When spinel silicon nitride (+1.6% uniaxial strain along [001]) is calculated with DFT-LDA, the average volume per atom is 8.2 Å³/atom. Experiment gives unstrained Si3N4 (P63/m) a volume of 10.40 Å³/atom (295 K, diffraction).